YPt7 (Fm-3m) by PET-OMAD-S (machine-learned potential) => bulk modulus K 211 GPa
InZnPTe (#160), at the lattice parameters of ZnInPSe by GGA-PBEsol => bulk modulus K 90 GPa
La₂Mg₂Sb₂P (#139) by MACE-MPA-0 (machine-learned potential) => bulk modulus K 53 GPa
Lu₂Ba₂O₅ (#123), P = 20 GPa by PET-MAD-S 1.6 (machine-learned potential) => bulk modulus K 177 GPa
ScPd2Cd (Fm-3m) by GGA-PBEsol => bulk modulus K 132 GPa
strontium trisulfide (#113) by vdW-DF3-opt2 => bulk modulus K 46 GPa
Ga₂NiMg₆ (#189) by HSE => bulk modulus K 51 GPa
AuPdSb₂ (#164) by MACE-MPA-0 (machine-learned potential) => bulk modulus K 85 GPa
Fe₆Hf₂B (#225) by PET-OMat-S (machine-learned potential) => bulk modulus K 154 GPa
Pt₃Pd₃Co (#160) by EAM (force field) => bulk modulus K 250 GPa
Al₄PtNiIr₄Mn₂Zr₄ (#121) by MACE-MPA-0 (machine-learned potential) => bulk modulus K 169 GPa
IrPt (I41/amd) by HSE => bulk modulus K 339 GPa; vs experiment: Ir0.5Pt0.5 (fcc solid solution, Fm-3m): bulk modulus = 321 GPa (300 K, synchrotron XRD in diamond anvil cell)
SnMo₂Hf (#11) by PET-OMat-S (machine-learned potential) => bulk modulus K 155 GPa
Ru2NiGa2 (I4mm) by MACE-MPA-0 (machine-learned potential) => bulk modulus K 194 GPa
Ba5Al6 (P-6m2) by GGA-PBEsol => bulk modulus K 30 GPa
GaIn₃P₄O₁₆ (#5) by PET-OMat-S (machine-learned potential) => bulk modulus K 167 GPa
GaPdSc (#62) by GGA-PBEsol => bulk modulus K 118 GPa
WSrF₆ (#225) by GGA-PBEsol => bulk modulus K 53 GPa
Bi₂Ru (#58) by PET-OMat-S (machine-learned potential) => bulk modulus K 91 GPa
Ti8Fe6IrPt (I4/mmm) by GGA-PBEsol => bulk modulus K 214 GPa
ReLi₂Br₆ (#162) by r2SCAN+rVV10 (remark: not the ground state) => bulk modulus K 16 GPa
Sn4SSe6Te (P3m1) by rVV10 => bulk modulus K 34 GPa
Au5Ge (R32) by GGA-PBEsol => bulk modulus K 154 GPa
SnPb₇Se₈ (#225) by SOGGA => bulk modulus K 55 GPa
Al₂GaP₃ (#156) by r²SCAN => bulk modulus K 90 GPa
CuK₄RbSb₂ (#166) by HSE (remark: doubtful: the differences between the cells may be largely numerical noise or rounding) => bulk modulus K 19 GPa
Cu₄IrW (#216) by r²SCAN => bulk modulus K 250 GPa
NiCu₄Ru (#38) by SevenNet-l3i5 (machine-learned potential) => bulk modulus K 180 GPa
ZrNiAgSi2 (I-4m2) by r²SCAN => bulk modulus K 156 GPa
Al₅Pt₂Ta (#139), at the lattice parameters of TaNi₂Al₅ by MACE-MPA-0 (machine-learned potential) => bulk modulus K 267 GPa
SnInSc₄C₂ (#187) by r²SCAN => bulk modulus K 95 GPa
Ti₂PtCuCo₂Si₆ (#6) by MACE-MPA-0 (machine-learned potential) => bulk modulus K 113 GPa